compound & space group & case & theory & remark & result & expt. \\
\hline
Mg3PdGe4O12 & P1 & - & r2SCAN & - & ρ 5.43 g/cc; energy relative to competing phases 82 meV atom⁻¹; cohesive energy 4.95 eV per atom & - \\
3C-SiC:NV⁻ (3% C-13, 4.7% Si-29) at an applied strain of (+2, +2, +2)% & - & - & r2SCAN hyperfine tensors in a cluster-correlation expansion (single nuclei) & - & free-induction decay time T$_{2}$* 0.350 µs & - \\
TiCaSr$_{3}$O$_{6}$ & R-3c, #167 & - & the learned potential PET-MAD, at its own relaxed structure and not DFT's & - & MLIP-relaxed volume 14.28 Å3/atom; E$_{f}$ (MLIP energies, MLIP-relaxed geometries) -3.241 eV per atom; energy relative to competing phases from a machine-learning potential at its own optimized geometries 31 meV atom⁻¹ & - \\
NaNb3O3 & Pm-3m & - & r2SCAN & - & formation energy per atom -1.76 eV per atom & - \\
PtKGe$_{2}$As & I4mm, #107 & (001) facet & r2SCAN+rVV10 & - & surface energy γ 0.68 J/m^2 & - \\
SrHI & P4/nmm, #129 & - & r2SCAN & - & magnetic moment 0.00 μ_B/atom & - \\
Cu$_{4}$HfLu & P4/mmm, #123 & - & r2SCAN & the magnetic order is undecided & magnetic moment 0.04 μ_B/atom & - \\
Si: the Si(001) surface with 2 As and 4 H added, structure c552c2 & - & - & PBEsol & - & ΔE vs. initial structure 0.58 eV & - \\
LiCsO & R-3m, #166 & - & HSE06+D3 & - & calculated smallest valence-to-conduction band separation at the same k-point 3.65 eV; ρ 4.77 g/cc; energy relative to competing phases 168 meV atom⁻¹ & - \\
CF3NH2···NH2(SiH3) & - & - & B3LYP-D3(BJ) & - & donor X–H bond elongation 1.04 pm & - \\
SiH$_{3}$(N(CC(F)(F)F)CC(F)(F)F) at 200 °C & - & - & B3LYP-D3(BJ) energies with OrbMol vibrations in transition-state theory & - & log10 selectivity towards oxide 1.31 & - \\
LaLi$_{7}$P$_{2}$ & R-3m, #166 & - & r2SCAN & - & average volume per atom 17.8 Å3/atom & - \\
Hg2CdCl6 & P-31m & - & r2SCAN+rVV10 & - & average volume per atom 25.1 Å3/atom & - \\
Os$_{4}$ThCsP$_{4}$ & P4/mmm, #123 & - & PBE & - & calculated band gap E$_{g}$ 0.00 eV & - \\
HfSr$_{2}$O$_{4}$ & Pbca, #61 & - & r2SCAN & - & calculated smallest valence-to-conduction band separation at the same k-point 4.69 eV & - \\
HO–Si–O–Si–H dimers & - & - & PBE & - & strain and steric energy -0.09 eV per dimer; ionization potential (IP) 4.60 eV & - \\
MgBe15S16 & I-43m & - & r2SCAN & - & average volume per atom 14.9 Å3/atom & - \\
CoNiGa3 & P3m1 & (10-10) surface & learned potential, on a structure that it relaxed and DFT didn't & - & MLIP adsorption energy E$_{ads}$ of H at the MLIP-relaxed geometry -0.36 eV; adsorption energy E$_{ads}$ of CH$_{3}$ (structure optimized and energy computed with a machine-learning interatomic potential) 0.43 eV; ΔE$_{ads}$(H) − ΔE$_{ads}$(CH$_{3}$) (MLIP energies, MLIP-relaxed geometry) -0.79 eV & - \\
Ga$_{5}$Hg$_{2}$Cu$_{5}$Cl$_{24}$ & P2, #3 & - & HSE06 & - & calculated band gap E$_{g}$ 1.79 eV & - \\
Ta$_{2}$Ti$_{2}$Ca$_{3}$N$_{8}$ & C2/m, #12 & - & r2SCAN & - & average volume per atom 12.6 Å3/atom & - \\
α-GeS & - & - & rev-vdW-DF2 & - & average volume per atom 20.9 Å3/atom & volume = 20.48 Å³/atom (diffraction) \\
GdI$_{2}$ & P2/c, #13 & - & r2SCAN+rVV10 & - & ρ 6.20 g/cc; energy relative to competing phases 96 meV atom⁻¹; cohesive energy 3.84 eV per atom; electronic density of states at the Fermi level N(E$_{F}$) 0.57 per eV per atom & - \\
RuBa$_{2}$ & Fm-3m, #225 & - & PBE & - & magnetic moment 0.00 μ_B/atom & - \\
B2 MgLi & - & - & r2SCAN+rVV10 & - & formation energy per atom -0.05 eV per atom & - \\
three-coordinate oxygen vacancy neighboring two tin impurities in HfO$_{2}$ at a relative chemical potential Δμ(O) of −2 eV & - & - & r2SCAN (Freysoldt) & - & trap depth of the first electron 2.22 eV; optical trap depth E$_{opt}$ for the first electron 3.60 eV; binding energy E$_{b}$ 0.631 eV & - \\
La$_{3}$Li$_{4}$Ge$_{4}$ & Immm, #71 & - & PBE & - & average volume per atom 21.6 Å3/atom & volume = 21.33 Å³/atom (200 K, diffraction) \\
PbPdLu & F-43m, #216 & - & r2SCAN+rVV10 & - & magnetic moment 0.00 μ_B/atom & - \\
NiBaTeO$_{6}$ & P312, #149 & neutral oxygen vacancy defect, O-rich chemical potentials & r2SCAN+U & - & formation energy E$_{f}$ 1.35 eV & - \\
In$_{4}$NiPa$_{2}$Te$_{2}$ & I4/mmm, #139 & (001) facet & PET-MAD, on a structure that it relaxed and DFT didn't & - & adsorption energy E$_{ads}$ of OH (structure optimized and energy computed with a machine-learning interatomic potential) -1.61 eV & - \\
KN$_{3}$ & R-3m, #166 & (11-20) facet & r2SCAN+rVV10 & - & surface energy γ 0.24 J/m^2 & - \\
Tl2BeSiO4 & R3 & - & r2SCAN & - & formation energy per atom -2.14 eV per atom & - \\
SnCdSm & I4/mmm, #139 & - & r2SCAN & - & ρ 8.04 g/cc; energy relative to competing phases -17 meV atom⁻¹; electronic density of states at the Fermi level N(E$_{F}$) 0.29 per eV per atom & - \\